Computed values

Formula; Space group; Case; Theory; Remark; Result; experiment
PdSeS; P21/c, No. 14; -; r2SCAN meta-GGA; -; "density 5.55 g/cm³; energy above competing phases 10 meV/atom; cohesive energy 3.51 eV/atom"; -
Pd2ZrSn; Fm-3m, No. 225; -; DFT (PBE); -; net moment 0.00 μB per atom; -
hexagonal perovskite Ba5Ta4O15; -; gap: G0W0, wavelength: 589, thickness: 500; r2SCAN with independent particles and G0W0's gap, where absorption reaches 1 per μm; 0.42 eV above the gap; photon energy at which absorption reaches 1 per μm 5.51 eV; -
BiVO3; P21/c; -; r2SCAN+U; -; "density 8.51 g/cm³; energy above competing phases 57 meV/atom"; -
KNa2GdBr6; P21, No. 4; -; r2SCAN+rVV10; -; energy of formation -1.96 eV per atom; -
CsLiWO4; Cm, No. 8; -; r2SCAN meta-GGA; -; "density 4.47 g/cm³; energy above competing phases -25 meV/atom; cohesive energy 5.51 eV/atom"; -
K4MgTe3O12; R-3m; -; r2SCAN meta-GGA; -; volume 14.4 Å³ per atom; -
CuNb(BO3)2; R-3, No. 148; -; r2SCAN meta-GGA; -; volume 9.8 Å³ per atom; -
CoAlSi; P4mm, No. 99; -; r2SCAN meta-GGA; -; net moment 0.00 μB per atom; -
Tl3Au4Te3; P21/m, No. 11; -; DFT (PBEsol); -; volume 27.5 Å³ per atom; -
SbS2ClF6; Cm, No. 8; -; rev-vdW-DF2; -; energy of formation -1.51 eV per atom; -
PtAu2Cl4; C2/m; -; r2SCAN+rVV10; -; energy of formation -0.41 eV per atom; -
GdNiP; P63/mmc, No. 194; -; r2SCAN meta-GGA; -; energy of formation -1.29 eV per atom; -
monoclinic RuP4; -; -; r2SCAN meta-GGA; -; volume 16.4 Å³ per atom; RuP4 (P-1): volume 15.44 Å³/atom (diffraction)
Nb9Se; P4/m, No. 83; -; r2SCAN+rVV10; -; "density 8.61 g/cm³; cohesive energy 6.47 eV/atom; states at Fermi level 0.932 per eV per atom"; -
hexagonal MnNiGe; -; -; r2SCAN meta-GGA; -; "largest atomic moment 3.76 μB; magnetisation 0.00 T; size of the spin polarisation at Fermi level 0.0 %; lead of parallel spins over the best other order -15 meV per magnetic atom"; -